{"formula": "monoclinic InGaN2", "sg": "Cm", "lab value": "In0.5Ga0.5N (alloy, wurtzite, P63mc): band gap 1.75 eV (film, 295 K, optical absorption)", "xc": "r2SCAN+D3(BJ)", "computed energy gap [eV]": 0.8}